At the TPSS level, a substitutional B impurity at the C site (BC) (next to 3 Mo and 3 Zr) in Zr<sub>3</sub>MoC<sub>4</sub> (zirconium molybdenum carbide) [R-3m] (6.25% B) shows a density of states within about 0.4 eV of the Fermi energy of 0.265 states/eV per atom. According to revPBE, cobalt [Fm-3m] has a magnetization M of 1.69 Bohr magnetons per atom. As measured, Co (Fm-3m) has a saturation moment per atom of 1.7 μB (fcc, bulk phase value). At the GGA-PBEsol level, the (100) surface of CuGaO2 [Pna21] (5.3 Å film) shows a calculated E<sub>g</sub> of 0.46 eV. Measurements on bulk CuGaO2 (Pna21) find a band gap of 1.47 eV (powder, diffuse reflectance absorption edge). According to PET-OMat-S (machine-learned potential), a substitutional Sn impurity at the Cd site (SnCd) (site 2 of 2) in CdZnO<sub>2</sub> (cadmium zinc oxide) [P3m1] (1 in 8) has a substitution energy of -0.58 eV. At the DFT-LDA level, the (001) epsilon-FeSi-type nickel monosilicide surface (6.8 Å film) shows a surface energy of 1.36 J/m2. According to PBE+D3, the (11-20) AsBrCd<sub>2</sub> surface [P3m1] (9.0 Å film) has an electron affinity (EA) of 4.29 eV. According to PET-OMat-S (machine-learned potential), As<sub>2</sub>Li<sub>2</sub>Mg<sub>3</sub>Se [P4/mmm] has a second-order elastic constant C<sub>44</sub> of 20.50 GPa. At the GGA-PBE level, the (010) lutetium tantalate surface [Pc] (15.3 Å film) (remark: doubtful) shows an average nearest-neighbor distance of 1.953 Å. At the r2SCAN meta-GGA level, the (11-20) surface of Tl2VCS [P-6m2] (3.5 Å film) shows an electron affinity (EA) of 3.04 eV. At the MACE-MPA-0 (machine-learned potential) level, NbO<sub>12</sub>Sr<sub>4</sub>TaTi<sub>2</sub> [I4/mmm] shows an isotropic shear modulus μ (Hill approximation) of 89.81 GPa, an isotropic Young's modulus in the Voigt–Reuss–Hill (VRH) scheme of 229.4 GPa and a highest zone-center phonon frequency of the computed cell of 764.7 cm^-1. According to r2SCAN meta-GGA, a neutral Si vacancy (VSi) (next to 1 Mo, 5 Si and 4 W) in GeMoSi<sub>5</sub>W<sub>2</sub> [Cm] (27-atom cell) has a density of states within about 0.4 eV of the Fermi energy of 0.350 states/eV per atom. At the r2SCAN meta-GGA level, the (100) surface of LaNi<sub>2</sub>P<sub>2</sub> (lanthanum nickel phosphide) [I4/mmm] (5.9 Å film) shows a work function φ of 3.81 eV. At the GGA-PBE level, the (100) surface of LaSi2TaO8 [I-4m2] (3.4 Å film) shows an electron affinity (EA) of 5.00 eV. According to GGA-PBEsol, Hf2NbTi3C6 [C2/m] has a density of states within about 0.4 eV of the Fermi energy of 0.218 states/eV per atom. At the PBE+D3(BJ) level, a substitutional W impurity at the Mo site (WMo) in MoNbSe<sub>4</sub> (molybdenum niobium selenide) [P-6m2] (1 in 4) shows a lattice parameter a of 3.349 Å, a cell parameter along the c axis of 12.61 Å, a doped-site bond distance d<sub>avg</sub>, averaged over the 6 nearest neighbours of 2.543 Å and a relative change in volume per atom of 0.134 %. According to GGA-PBE, Pb<sub>4</sub>S<sub>3</sub>Te [Pm-3m] (remark: doubtful: the cell and its end members may not have kept one structure) has an enthalpy of mixing ΔH<sub>mix</sub> from the Fm-3m end members PbS and PbTe of 72.77 meV per atom.